Computed values

ordered Ta₀.₂₅Nb₀.₇₅O₂ (space group Pmmm) was studied in MACE-MPA-0 (machine-learned potential), where its modulus of rigidity (Hill average) equals 71.90 GPa, its polycrystalline Young's modulus (Hill) equals 195.2 GPa, its polycrystalline Poisson's ratio ν (Hill average) equals 0.358, its speed of sound (longitudinal, polycrystalline) equals 6.974 km/s, its polycrystalline shear wave velocity equals 3.283 km/s and its elastic Debye temperature θD equals 478.0 K. MgMnB₃O₇ (space group Cmme) was studied in PBE+U, where its ΔEf equals -2.61 eV/atom. WVSe₄ (space group P-6m2) was studied in DFT-r2SCAN (remark: doubtful: it includes the strain energy of another functional's geometry), where its ΔEf equals -0.71 eV/atom. Within SevenNet-l3i5 (machine-learned potential), Hg2SSe (space group P3m1) is found to have a modulus of rigidity (Hill average) of 12.33 GPa, a polycrystalline Young's modulus (Hill) of 33.90 GPa, a C11 of 61.99 GPa, a C12 of 39.67 GPa, a C13 of 32.82 GPa and a C33 of 71.10 GPa. Within DFT-PBE, ordered ScGa₀.₅Al₀.₅O₃ (space group Cm) (remark: doubtful) is found to have a harmonic average of the effective mass of holes over crystal directions of 2.263 m0. RbAgI₂ (space group P-3m1) was studied in SevenNet-l3i5 (machine-learned potential), where its V/N equals 40.0 Å3/atom. B₂AsSb (space group P-4m2) was studied in MACE-MPA-0+D3(BJ) (machine-learned potential), where its lowest optical-branch frequency at the BZ center (negative for an imaginary mode) equals 128.9 1/cm. ordered In₀.₅Al₀.₅Sb (space group P3m1) was studied in DFT-PBE, where its V/N equals 33.1 Å3/atom. Within rev-vdW-DF2, Al₂PCl (space group P-6m2) is found to have a V/N of 29.9 Å3/atom. α-NiS (+2% uniaxial strain parallel to [1-100]) was studied in SevenNet-l3i5 (machine-learned potential) (remark: without LO-TO splitting), where its highest-frequency Γ mode without LO–TO splitting equals 299 1/cm. In the lab, unstrained NiS (R3m) shows a highest zone-centre phonon of 370 cm⁻¹ (Raman). SnPbTe₂ (space group P4/nmm) was studied in DFT-PBEsol, where its V/N equals 32.3 Å3/atom. BiSbSe₂Te (space group R3m) was studied in PET-OMat-S+D3(BJ) (machine-learned potential), where its ΔEf equals -0.25 eV/atom.